Computed values

## monoclinic CaZrO₃ (space group Cm)
GLLB-SC results
computed smallest valence-to-conduction band gap at the same k-point: 5.879 eV

## orthorhombic LaAlO₃ (space group Imma), shear strain of +3.38% between the [100] and [010] directions
HSE06@PBE results
computed smallest valence-to-conduction band gap at the same k-point: 5.975 eV
expt.: unstrained LaAlO3 (R-3c): band gap 5.6 eV (single crystal, optical measurement)